First-principles data

Calculations on (ClO2F)(ClF) in P1 with r2SCAN+rVV10 yield a volume of 17 Å3/atom.

With r²SCAN, we obtain for ReCoNi4 in P-6 a volume of 11 Å3/atom.

Calculations on TlAgS in Pnma with r²SCAN yield a volume of 24 Å3/atom.

Calculations on MnNi4Ga in Cmcm with r²SCAN yield a volume of 11 Å3/atom.

With r2SCAN+rVV10, we obtain for Ac4Te5S in Pmc2_1 a volume of 36 Å3/atom.

Calculations on Cs2LiNbS4 in P-1 with HSEsol yield a volume of 30 Å3/atom. As measured, it has a volume of 30.37 Å³/atom (diffraction).

With r2SCAN+U, we obtain for FeMoO(PO4) in Imma a volume of 12 Å3/atom.

Calculations on ZrTi4N4 in I4/m with r²SCAN yield a volume of 11 Å3/atom.

Calculations on half-Heusler titanium cobalt antimonide in F-43m with PBE yield a volume of 17 Å3/atom.

Calculations on TlYS2 in R-3m with PBE yield a volume of 27 Å3/atom.

Calculations on SrBiO2I in I4mm with r2SCAN+rVV10 yield a volume of 23 Å3/atom. In the lab, SrBiO2I (Cmcm) shows a volume of 22.80 Å³/atom (diffraction).

With rev-vdW-DF2, we obtain for Ti2IrH2 in I4/mmm a volume of 10 Å3/atom.